Calculated properties

Compound & Space group & System & Functional & Remark & Highest zone-center phonon frequency [cm⁻¹] & experimental value \\
\hline
AlB$_4$NP$_4$ & No. 160 & - & PET-OMat-S (machine-learned potential) & without LO-TO splitting & 876 & - \\
TaW2 & Fmmm & - & EAM (force field) & without LO-TO splitting & 200 & - \\
Al$_5$N$_2$P$_3$ & No. 160 & - & PET-MAD-S 1.6 (machine-learned potential) & without LO-TO splitting & 726 & - \\
sinoite (N$_2$OSi$_2$) & - & - & MACE-MPA-0 (machine-learned potential) & without LO-TO splitting & 1030 & - \\
Al$_2$CNSc$_6$ & No. 225 & - & PET-OMat-S (machine-learned potential) & without LO-TO splitting & 528 & - \\
C$_2$SiW & No. 160 & - & PET-MAD-S 1.6 (machine-learned potential) & without LO-TO splitting & 789 & - \\
rutile O$_2$Sn & - & strained +2.4% in shear between [100] and [001] & PBEsol & without LO-TO splitting & 733 & unstrained O2Sn (P42/mnm): highest zone-centre phonon 781 cm⁻¹ (Raman) \\
SSe$_7$Ti$_4$ & No. 156 & - & GFN1-xTB (tight binding) & doubtful: it relaxed to a cell whose proportions differ from the given one's by over 8%; without LO-TO splitting & 296 & - \\